## P-AuBr, isolated sheet, 3-layer stack
DFT-LDA results
VBM depth below vacuum: 5.3 eV

## WSSe, V_Se (q = 0) in a sheet, 36 atoms per supercell
r²SCAN+D3(BJ)-ATM results
remark: doubtful
VBM depth below vacuum: 5.3 eV

## ordered Al0.5Ga0.5Cl3 (space group C2), isolated sheet, 2-layer stack
r2SCAN meta-GGA results
VBM depth below vacuum: 8.2 eV

## w-BN (10-10), 4.4 Å thick
optB88-vdW results
VBM depth below vacuum: 6.0 eV

## Cs2PtH3F3 (110) (space group Fmm2), 9.3 Å thick
HSE06 hybrid DFT results
VBM depth below vacuum: 6.3 eV

## Al6As5P (10-10) (space group P31m), 12.0 Å thick
AM05 results
VBM depth below vacuum: 5.4 eV

## SnSi2 (100) (space group C2/m), H-capped slab of thickness 6.2 Å
GGA-PBE results
VBM depth below vacuum: 4.8 eV

## InGa5Te5Se, sheet
r2SCAN meta-GGA results
remark: doubtful
VBM depth below vacuum: 5.5 eV

## RbTlSnF6 (11-20) (space group P3m1), 9.3 Å thick
HSE06 hybrid DFT results
VBM depth below vacuum: 8.7 eV

## ordered PbS0.5Te0.5 (11-20) (space group R-3m), 4.4 Å thick
HSE06 hybrid DFT results
VBM depth below vacuum: 5.2 eV

## LiAlH4 (110) (space group P-43m), 8.5 Å thick
HSE06 hybrid DFT results
VBM depth below vacuum: 7.5 eV

## Sn3S2Te3Se, sheet
PBE+D3 results
remark: doubtful
VBM depth below vacuum: 5.5 eV

## monoclinic Ga2O3 (100), 12.1 Å thick
PBE+D4 results
VBM depth below vacuum: 7.0 eV

## 2H-SnS2 (space group P-3m1), isolated sheet, 1-layer-thick film
HSE06@PBE results
VBM depth below vacuum: 7.3 eV
experiment: SnS2 (P-3m1): ionisation energy = 6.44 eV (single crystal, 300 K, slight surface contamination, possible band bending, XPS)

## δ-CsPbI3 (space group Pnma), (010) surface, 7.1 Å film
GGA-PBEsol results
VBM depth below vacuum: 5.9 eV
experiment: CsPbI3 (orthorhombic perovskite, Pnma): ionisation energy = 6.25 eV (film, UPS with fitted band onset)

## Si (110), H-capped slab of thickness 9.6 Å
WC results
VBM depth below vacuum: 4.7 eV